Within GGA-PBEsol, zincblende SiSn (+1.5% (111) biaxial strain) is found to have a mean atomic volume of 27.6 Å³ per atom.
Within OFR2, Fe5Ir in P4/mmm, No. 123 is found to have a mean atomic volume of 11.8 Å³ per atom.
Within BEEF-vdW, FrCs2Ag3Sb2 in R-3m, No. 166 is found to have a mean atomic volume of 41.0 Å³ per atom.
Within GGA-PBEsol, CuSnSb2 in I-42d, No. 122 (+0.75% (001) biaxial strain) is found to have a mean atomic volume of 29.1 Å³ per atom.
V7Ir in Im-3m was studied in r2SCAN+SOC, where its mean atomic volume equals 13.2 Å³ per atom.
Within GGA-PBEsol, WC-type molybdenum phosphide (+2% (11-20) biaxial strain) is found to have a mean atomic volume of 14.5 Å³ per atom. Experimentally, unstrained MoP (P-6m2) has a volume of 14.35 Å³/atom (diffraction).
D022 VNi3 in I4/mmm was studied in GGA-PBEsol, where its mean atomic volume equals 10.8 Å³ per atom. Experiment gives VNi3 (I4/mmm) a volume of 11.14 Å³/atom (diffraction).
Within GGA-PBEsol, PdIn5 in P4/mmm, No. 123 is found to have a mean atomic volume of 24.7 Å³ per atom.
Within MACE-MPA-0 (machine-learned potential), Sr2Bi2O2Se3 in C2/m (-3% biaxial strain in the (001) plane) is found to have a mean atomic volume of 24.6 Å³ per atom. Experiment gives unstrained Sr2Bi2O2Se3 (P21/c) a volume of 24.33 Å³/atom (295 K, diffraction).
stannous bromide in P4_2/mnm, No. 136 was studied in r2SCAN+rVV10, where its mean atomic volume equals 35.9 Å³ per atom.
Within PBEsol+U, In2MnZnF6 in Fm-3m (-3% uniaxial strain along [110]) is found to have a mean atomic volume of 14.4 Å³ per atom.
Within SCAN, MgCuSTe in P4/mmm, No. 123 is found to have a mean atomic volume of 19.7 Å³ per atom.
IrCo5Ni in Cmmm, No. 65 was studied in MACE-MPA-0 (machine-learned potential), where its mean atomic volume equals 11.5 Å³ per atom.
Mg3Y3RhCuZn in P-62c was studied in GGA-PBEsol, where its mean atomic volume equals 20.8 Å³ per atom.
Within GGA-PBEsol, zinc peroxide in I4_1/amd, No. 141 is found to have a mean atomic volume of 11.8 Å³ per atom.
CuSn2Te3 in Immm, No. 71 was studied in GGA-PBEsol, where its mean atomic volume equals 26.5 Å³ per atom.
Within GGA-PBEsol, Ca2Sc3Se6 in C2/m is found to have a mean atomic volume of 23.5 Å³ per atom.
tungsten carbide in P6_3/mmc, No. 194 was studied in BEEF-vdW, where its mean atomic volume equals 10.6 Å³ per atom. Measurements on WC (P-6m2) find a volume of 10.32 Å³/atom (diffraction).
Within GGA-PBEsol, Sr2Ca2SiGe in Imma, No. 74 (+1.5% (001) biaxial strain) is found to have a mean atomic volume of 31.0 Å³ per atom.
Within r2SCAN+D3(BJ), InBPAs in R3m, No. 160 is found to have a mean atomic volume of 18.1 Å³ per atom.
Ag2Sb2MnS6 in C2/m, No. 12 was studied in r²SCAN, where its mean atomic volume equals 21.1 Å³ per atom.
Within MACE-MPA-0 (machine-learned potential), Sr8TiRuO12 in R-3, No. 148 is found to have a mean atomic volume of 15.2 Å³ per atom.
Within GGA-PBEsol, TaMoRh2 in P4/mmm, No. 123 is found to have a mean atomic volume of 14.8 Å³ per atom.
Within GGA-PBEsol, cubic lanthanum gallate is found to have a mean atomic volume of 11.6 Å³ per atom. As measured, LaGaO3 (Pnma) has a volume of 11.74 Å³/atom (diffraction).